Calculated properties

At the r2SCAN level, TaIr (P4/mmm) shows an a of 2.868 angstrom and a c lattice constant of 3.848 angstrom.
According to PBEsol, Co substituting for Pd in SmPdP (P63/mmc) (1 in 8) (remark: doubtful) has an a of 4.095 angstrom, a c lattice constant of 7.958 angstrom, a doped-site bond distance d_avg, averaged over the 3 nearest neighbours of 2.223 angstrom and an atomic volume change ΔΩ/Ω0 of -1.320 %.
According to r2SCAN, L12 VRh3 has an a of 3.774 angstrom, a ρ of 11.11 g/cc, an average nearest-neighbor distance of 2.668 angstrom and a shortest interatomic distance of 2.668 angstrom. In experiments on it, a = 3.795 Å (L1_2).
At the r2SCAN level, MgCu2SiS4 (Pmn21) shows an a of 7.531 angstrom, a b-axis length of 6.403 angstrom and a c lattice constant of 6.165 angstrom. When MgCu2SiS4 (Pmn21) is measured, a = 7.563, b = 6.448, c = 6.179 Å (single crystal, single-crystal X-ray diffraction, on the paper's own axes).
At the r2SCAN level, PdIn2 intermetallic (I4/mcm, no. 140) shows an a of 6.565 angstrom, a c lattice constant of 5.715 angstrom, a ρ of 9.062 g/cc, an average nearest-neighbor distance of 2.831 angstrom and a shortest interatomic distance of 2.831 angstrom.
At the r2SCAN level, a Ga_Si center in C1 Si1 Ti2 (P63/mmc, no. 194) (25% Ga-doped) shows an a of 3.055 angstrom, a c lattice constant of 12.91 angstrom, a doped-site bond distance d_avg, averaged over the 6 nearest neighbours of 2.810 angstrom and an atomic volume change ΔΩ/Ω0 of 1.441 %.
According to r2SCAN, a Ta_Zr center in C4 Mo2 Si1 Zr1 (P3m1, no. 156) (sublattice concentration 1/4) has an a of 3.425 angstrom, a c lattice constant of 10.04 angstrom, a doped-site bond distance d_avg, averaged over the 4 nearest neighbours of 2.075 angstrom and an atomic volume change ΔΩ/Ω0 of -1.176 %.
According to r2SCAN, Br5 P1 Rb2 (I4mm, no. 107) has an a of 7.823 angstrom, a c lattice constant of 9.358 angstrom, a ρ of 3.487 g/cc, an average nearest-neighbor distance of 2.765 angstrom and a shortest interatomic distance of 2.242 angstrom.
According to PBEsol, C2 Ge7 Sn1 (I-4m2, no. 119) has an a of 3.707 angstrom, a c lattice constant of 27.62 angstrom, a ρ of 5.697 g/cc, an average nearest-neighbor distance of 2.246 angstrom and a shortest interatomic distance of 2.110 angstrom.
At the r2SCAN level, PtPd12Sn3 intermetallic (P4/mmm, no. 123) shows an a of 4.000 angstrom and a c lattice constant of 15.75 angstrom.
According to r²SCAN+D3(BJ), titanium molybdenum selenide (TiMoSe4) (Cm, no. 8) has an a of 12.77 angstrom, a b-axis length of 3.364 angstrom and a c lattice constant of 5.912 angstrom.
At the PBEsol level, BaCaCuBiO5 (P4mm) shows an a of 3.974 angstrom and a c lattice constant of 8.564 angstrom.
According to r2SCAN, a Cl_N center (next to 5 Ti and 1 V) in C3 N3 Ti5 V1 (Pm, no. 6) (sublattice concentration 1/6) has an a of 4.333 angstrom, a b-axis length of 4.320 angstrom, a c lattice constant of 6.840 angstrom, a doped-site bond distance d_avg, averaged over the 6 nearest neighbours of 2.387 angstrom and an atomic volume change ΔΩ/Ω0 of 5.219 %.
At the r2SCAN level, beta-lutetium disilicate shows an a of 6.758 angstrom, a b-axis length of 8.831 angstrom and a c lattice constant of 4.727 angstrom. In experiments on it, a = 6.762, b = 8.835, c = 4.711 Å (293 K, X-ray diffraction, on the paper's own axes).
According to r2SCAN, Cd1 Cu2 Se2 Sn1 Te2 (Fmm2, no. 42) has an a of 8.559 angstrom, a b-axis length of 8.594 angstrom, a c lattice constant of 11.90 angstrom, a ρ of 5.851 g/cc, an average nearest-neighbor distance of 2.530 angstrom and an average distance from Sn to its 4 nearest neighbors of 2.695 angstrom.
According to HSE06, Cd8 S6 Se1 Te1 (R3m, no. 160) has an a of 4.240 angstrom and a c lattice constant of 83.31 angstrom.